Formula  Symmetry  Case  Functional  Remark  Result  lab value
double perovskite MoFeBa$_{2}$O$_{6}$  -  -0.75% [111] uniaxial strain  DFT (PBEsol)  -  unit cell dimension a 8.033 Å; crystallographic density D$_{x}$ 6.694 g cm⁻³; average nearest-neighbour interatomic distance 2.135 Å; minimum first-shell coordination distance d$_{min}$ of Ba 2.831 Å; longest Ba–neighbour distance in the first coordination sphere 2.850 Å; average lateral strain 0.188 %  unstrained MoFeBa2O6 (Fm-3m): a = 8.069 Å (diffraction)
CuAu-ordered Ga$_{2}$PAs  P$\bar{4}$m2, tetragonal  (001) biaxial strain, ε = -0.5%  r2SCAN+rVV10  -  strain energy 0.585 meV per atom; average in-plane stress (tensile positive) -0.730 GPa  -
SrPd$_{2}$AsBi  I4mm, tetragonal  -  r2SCAN meta-GGA  -  crystallographic density D$_{x}$ 8.425 g cm⁻³; average nearest-neighbour interatomic distance 2.745 Å; unit cell dimension a 4.570 Å; c-axis lattice parameter 11.03 Å; mean bond length between the Bi site and its 5 nearest neighbours 2.791 Å  -
In$_{2}$GaAlP$_{4}$ (indium gallium aluminum phosphide)  R3m, rhombohedral  -  r2SCAN meta-GGA  -  calculated energy gap 1.3 eV  Al0.25Ga0.25In0.5P (alloy, F-43m): band gap 2.25 eV (disordered alloy, at direct-indirect crossover composition)
ScBi$_{2}$FeO$_{6}$ (scandium bismuth iron oxide)  R3, rhombohedral  (0001) biaxial strain, ε = +1%  DFT (PBEsol)  not the ground state  maximum local spin moment 3.686 μ_B; strain energy 2.333 meV per atom; average in-plane stress (tensile positive) 2.825 GPa  -
TiGeSi$_{2}$O$_{8}$  P3m1, trigonal  -  PBEsol+U  doubtful  directional harmonic mean hole mass ⟨1/m$_{h}$*⟩⁻¹ 1.905 m₀  -
Sb3AsSe3  R3m  -1.2% uniaxial strain along [1-100]  DFT-LDA  -  volume per atom 28 Å³/atom  -
Zn$_{2}$SeTe  P3m1, trigonal  -  DFT-LDA  -  CBM effective mass 0.09 m₀  -
10H-ZnS  P63mc  -2% uniaxial strain along [1-100]  Stillinger-Weber (force field)  -  volume per atom 20 Å³/atom  unstrained ZnS (10-layer polytype, P63mc): volume 19.76 Å³/atom (diffraction)
MgZnSe$_{2}$ (magnesium zinc selenide)  P3m1, trigonal  under biaxial strain of +2.4% in the (0001) plane, other dimensions fixed  DFT (PBE)  -  calculated minimum vertical band gap 1.341 eV  -
CrI$_{2}$ (chromium iodide)  P2$_{1}$, monoclinic  -3% [100] uniaxial strain  TPSS  doubtful  directional harmonic mean hole mass ⟨1/m$_{h}$*⟩⁻¹ 1.949 m₀  -
alpha-Si$_{3}$N$_{4}$  P31c, trigonal  (0001) biaxial strain, ε = -1.5%  DFT (PBE)  -  average in-plane stress (tensile positive) -7.215 GPa  -
wurtzite ZnO  P63mc  -  PBE+D3(BJ)  doubtful  static ε$_{r}$ 10  static permittivity 8.2 (hexagonal)
antiperovskite InTi$_{3}$C  -  -  MACE-MPA-0 (machine-learned potential)  -  B$_{0}$ 122 GPa  -
rock-salt BaO  Fm$\bar{3}$m, cubic  at 4 GPa  revTPSS  -  volume per atom 21 Å³/atom  -
Au-In-Sn compound AuInSn$_{2}$  P$\bar{3}$m1, trigonal  -  PET-MAD-S 1.6 (machine-learned potential)  -  C$_{44}$ 13.60 GPa; Poisson's ratio from the Hill-averaged bulk and shear moduli 0.358; speed of sound (longitudinal, polycrystalline) 2.717 km s⁻¹; polycrystalline shear wave velocity 1.279 km s⁻¹; θ$_{D}$^el 144.0 K  -